Calculated properties

Q: What does DFT (PBE) give for Ni in Im-3m, no. 229?
A: The density of states within about 0.2 eV of the Fermi energy is 2.040 states/eV per atom and the average Fermi velocity is 2.672 10⁵ m/s.

Q: What does DFT (PBE) give for AuAg in Pm-3m?
A: The theoretical density is 14.04 g cm⁻³, the avg. NN distance r_NN is 2.861 angstrom, the cell parameter a is 3.303 angstrom and the d_min(Au–any atom) is 2.861 angstrom.

Task: estimate the HSE06@PBE result for tetragonal PbWO4 (at a pressure of 6 GPa).
Answer: calculated lowest direct band-gap energy E_dir 4.385 eV
As measured, PbWO4 (I41/a) at ambient pressure has a band gap of 4.7 eV (thermoluminescence and photocurrent).

Task: estimate the DFT (r2SCAN) result for ordered Ga0.75Al0.25As0.75P0.25 in Amm2, no. 38.
Answer: electron band mass 0.10 mₑ

Task: estimate the SevenNet-0 (machine-learned potential) result for FePtNi2 in F-43m, no. 216.
Answer: mean atomic volume 12.5 Å3/atom

Task: estimate the DFT (r2SCAN) result for Si4GeCSn2 in Pm, no. 6 (remark: doubtful: it includes the strain energy of another functional's geometry).
Answer: heat of formation 0.30 eV per atom

Q: What does rev-vdW-DF2 give for Ge4SSe2Te in Pm (-2% uniaxial strain along [100])?
A: The longest S–X distance (X = first-shell neighbor) is 2.525 angstrom and the average lateral strain is 0.659 %.

Q: What does DFT (PBE) give for NaSnP in P6_3mc, no. 186 ((10-10) biaxial strain, ε = +2%) (remark: doubtful)?
A: The static dielectric constant is 16.9.

Q: What does PET-MAD-S 1.6+D3(BJ) (machine-learned potential) give for BiSb3SeTe5 in R3m, no. 160 (remark: without LO-TO splitting)?
A: The highest Γ-point phonon frequency is 186 1/cm.

Task: estimate the DFT (PBEsol) result for Be2Si in Fm-3m (-1% biaxial strain in the (001) plane).
Answer: density of states within about 0.2 eV of the Fermi energy 0.136 states/eV per atom, strain energy per atom 1.092 meV/atom and avg. in-plane stress (+ = tension) -1.368 GPa

Task: estimate the DFT (PBEsol) result for NdCrO3 in Pm-3m.
Answer: mean atomic volume 10.9 Å3/atom
Experimentally, NdCrO3 (Pm-3m) has a volume of 11.77 Å³/atom (diffraction).

Q: What does PBE0@PBE give for LuTaO4 in P-4m2 (at 3 GPa)?
A: The calculated VBM–CBM gap is 5.21 eV.